First-principles data

MACE-MPA-0 (machine-learned potential) run on trigonal Br6RbScSn [P312] (remark: without LO-TO splitting) finished: highest phonon wavenumber at q = 0 (without LO–TO splitting) = 232 1/cm
GGA-PBEsol run on monoclinic O2Si [C2], uniaxial strain ε = -0.75% along [100] finished: atomic volume = 17 Å³/atom [experiment: unstrained O2Si (P3121): volume = 12.62 Å³/atom (diffraction)]
GGA-PBEsol run on tetragonal ordered Zr1.5Hf0.5Cu [P4/mmm] (remark: without LO-TO splitting) finished: highest phonon wavenumber at q = 0 (without LO–TO splitting) = 187 1/cm
GGA-PBEsol run on hexagonal C2SSiZr4 [P-6m2] finished: ΔEf = -1.2 eV/atom
HSEsol run on tetragonal AgHf4Ir [P4/mmm] finished: density of electronic states g(E) within roughly 0.4 eV on either side of the Fermi level = 0.406 states/eV per atom
vdW-DF2 run on trigonal Ir2MgSn2 [P-3m1] finished: atomic volume = 21 Å³/atom
PET-OMAD-S (machine-learned potential) run on LaCuPdAu [Pmmm] finished: atomic volume = 19 Å³/atom
HSE run on tetragonal Ag2MgO2Se2Sr2 [I4/mmm] finished: computed lowest direct band-gap energy E_dir = 1.934 eV
r²SCAN run on AsNbO4 [I41/a] finished: ΔEf = -1.9 eV/atom
GFN1-xTB (tight binding) run on rhombohedral As4Ga5N [R3m] finished: atomic volume = 22 Å³/atom
BLYP run on rhombohedral CoH6Y [R-3m] finished: atomic volume = 8 Å³/atom
r²SCAN run on CdAl4As4Se [R3m] (remark: without LO-TO splitting) finished: highest phonon wavenumber at q = 0 (without LO–TO splitting) = 392 1/cm
PET-OMat-S (machine-learned potential) run on cubic Ag3Te4V [P-43m], (110) plane strained biaxially by +1% finished: strain energy per atom = 0.915 meV atom⁻¹, average in-plane normal stress (+ tensile, − compressive) = 0.378 GPa
LAK run on TiIrPtCo [Pmmm] finished: density of electronic states g(E) within roughly 0.2 eV on either side of the Fermi level = 0.459 states/eV per atom, Fermi velocity averaged over the Fermi surface = 4.535 10⁵ m/s
OFR2 run on trigonal C4CrSi2W [P3m1] (remark: doubtful: it includes the strain energy of another functional's geometry) finished: ΔEf = 0.2 eV/atom
rVV10+SOC run on SnTiSe2Te2 [P2/m] finished: density of electronic states g(E) within roughly 0.2 eV on either side of the Fermi level = 0.445 states/eV per atom
PET-OMat-S (machine-learned potential) run on rhombohedral In5N4P [R3m] finished: ΔEf = 0.1 eV/atom
r²SCAN run on Sc2YAl2N5 [R3m] finished: atomic volume = 11 Å³/atom
GGA-PBEsol run on tetragonal Ag2AlCu [P4mm] finished: ΔEf = -0.1 eV/atom
DD-RSH-CAM+SOC run on orthorhombic Bi4O12STe [C222] finished: computed band gap Eg = 3.7 eV
HSE run on orthorhombic CdHfNa2Se2Te2 [Fmm2] finished: ΔEf = -1.0 eV/atom
HSE run on cubic NbRe2V [Fm-3m] finished: K0 = 299 GPa
GGA-PBEsol run on Co2HfSi2 [I4/mmm], at 6 GPa finished: second-order elastic constant C33 = 395.8 GPa, second-order elastic constant C44 = 131.9 GPa, Poisson's ratio (Voigt–Reuss–Hill average) = 0.273, longitudinal wave velocity of the polycrystalline aggregate = 6.553 km/s, polycrystalline shear wave velocity = 3.661 km/s, elastic Debye temperature θD = 521.4 K
HSE run on BaSe3 [P-421m], +3.6% uniaxial strain along [100], other dimensions held finished: computed band gap Eg = 1.8 eV [experiment: unstrained BaSe3 (P-421m): band gap = 1.6 eV (powder, optical absorption edge)]